Simulation summary

DFT-PBE predicts that MoRu (P-6m2) (+1.2% biaxial strain in the (0001) plane) has an atomic volume of 15.0 A^3/atom. PET-MAD-S 1.6 (machine-learned potential) predicts that monoclinic lead sulfite (PbSO3) (P2_1/m, #11) (+0.75% equibiaxial strain in (010)) has an atomic volume of 14.9 A^3/atom. In the lab, unstrained PbSO3 (P21/m) shows a volume of 14.77 Å³/atom (diffraction). PET-OMat-S (machine-learned potential) predicts that tetragonal GeBiSbTe4 (I-4m2, #119) has an atomic volume of 33.5 A^3/atom. DFT-PBE predicts that CoSn3 (P42/mnm) has an atomic volume of 22.8 A^3/atom. PET-OMAD-S+D3(BJ) (machine-learned potential) predicts that orthorhombic HZO (HfZrO4) (Pmmn, #59) (at a pressure of 4.5 GPa) has an atomic volume of 10.5 A^3/atom. MACE-MPA-0 (machine-learned potential) predicts that tetragonal TiCrCN (P4/mmm, #123) has an atomic volume of 8.8 A^3/atom. DFT-PBEsol predicts that GeSiCSn (Cm) (at 5 GPa) has an atomic volume of 16.9 A^3/atom. DFT-PBE predicts that tetragonal CeNO4 (I4_1/amd, #141) has an atomic volume of 12.2 A^3/atom. PET-OMat-S (machine-learned potential) gives RuRh (C2/m) an atomic volume of 13.9 A^3/atom. PET-OMat-S (machine-learned potential) gives Mg2HgZnS4 (Cm) an atomic volume of 23.3 A^3/atom. DFT-PBE predicts that SrPbTi2O6 (P4/mmm) (+2.4% biaxial strain in the (001) plane) has an atomic volume of 12.7 A^3/atom. PET-OMat-S+D3(BJ) (machine-learned potential) gives Al4Te2SeS (P3m1) (at 0.5 GPa) an atomic volume of 26.0 A^3/atom. DFT-PBE predicts that rhombohedral Mn4CaO8 (R-3m, #166) has an atomic volume of 12.1 A^3/atom. rev-vdW-DF2 predicts that tetragonal SnZnO2 (P4mm, #99) has an atomic volume of 17.3 A^3/atom. DFT-PBEsol gives rhombohedral NbZr3C4 (R-3m, #166) an atomic volume of 12.3 A^3/atom. DFT (LDA) gives rhombohedral GaNaSeTe (R3m, #160) an atomic volume of 26.8 A^3/atom. DFT-PBEsol gives HgIn (R-3m) (+1.2% biaxial strain in the (0001) plane) an atomic volume of 24.9 A^3/atom. When unstrained HgIn (R-3m) is measured, the volume is 24.34 Å³/atom (diffraction). DFT-PBE gives HfNiSi2 (Pmma) an atomic volume of 15.2 A^3/atom. revPBE predicts that InAlN2 (R3m) (at 6 GPa) has an atomic volume of 13.0 A^3/atom. DFT-PBEsol predicts that beta-TaNO (P2_1/c, #14) has an atomic volume of 10.5 A^3/atom. Experiment gives it a volume of 10.76 Å³/atom (diffraction). PBE+U gives trigonal Mn2In2Cs2O7 (P-31m, #162) an atomic volume of 15.6 A^3/atom. DFT-PBEsol gives cubic AlTi3Ni4 (Im-3m, #229) an atomic volume of 12.8 A^3/atom. DFT-PBEsol predicts that hexagonal iron monoantimonide (FeSb) (P6_3/mmc, #194) (remark: doubtful) has an atomic volume of 16.4 A^3/atom. DFT-PBE predicts that hexagonal GaCo3NbTa (P-6m2, #187) (uniaxial strain ∥ [0001]: -2.4%) has an atomic volume of 13.2 A^3/atom.